Computed values

formula & symmetry & case & theory & result & lab value \\
\hline
Ti2Ta2NbWCo2 & P-4m2 & 1 + 1 superlattice & HSE06 & average volume per atom 15.0 Å3/atom & - \\
YPtNiIn & P6$_{3}$mc, #186 & - & vdW-DF-C09 & density of electronic states g(E) within roughly 0.4 eV on either side of the Fermi level 0.609 states/eV per atom & - \\
AgCu$_{2}$Br$_{4}$ & P$\bar{4}$2m, #111 & - & WC & density of electronic states g(E) within roughly 0.4 eV on either side of the Fermi level 0.919 states/eV per atom & - \\
Sc$_{4}$Hf$_{2}$TlIn & P4/mmm, #123 & 3:3 superlattice & HISS & average volume per atom 23.1 Å3/atom & - \\
Ga$_{2}$BiSb & P$\bar{4}$m2, #115 & 1:1 superlattice & TASK & calculated E$_{gap}$ 0.00 eV & - \\
ZrNb$_{2}$Cd & P4$_{2}$/mmc, #131 & - & r2SCAN & average volume per atom 19.5 Å3/atom & - \\
clausthalite (PbSe) & - & - & PBEsol & average volume per atom 28.3 Å3/atom & volume = 28.67 Å³/atom (298 K, diffraction) \\
InAlNSb & P$\bar{4}$m2, #115 & - & PET-OMat-S (machine-learned potential) & highest zone-center phonon frequency of the computed cell 771.0 cm^-1 & - \\
1T-LiTiS2 & P-3m1 & - & HSE06 & ΔE$_{f}$ -1.56 eV per atom & - \\
SrAuP & I-4m2 & - & HSE06 & density of electronic states g(E) within roughly 0.4 eV on either side of the Fermi level 0.113 states/eV per atom & - \\
CoNi$_{3}$S$_{4}$ & P$\bar{4}$3m, #215 & - & rVV10 & density of electronic states g(E) within roughly 0.4 eV on either side of the Fermi level 0.873 states/eV per atom; spin polarization P close to the Fermi level 11.16 %; largest on-site spin moment 1.014 Bohr magnetons; E$_{MCA}$ (positive: easy axis, negative: easy plane) 0.000 meV per atom; magneto-crystalline anisotropy energy (MAE) per volume (positive values favour an easy axis) 0.000 MJ/m³; m$_{L}$ (most magnetic element) 0.010 Bohr magnetons & - \\
gamma′-NbCo$_{3}$ & - & - & PBEsol & average volume per atom 11.5 Å3/atom & - \\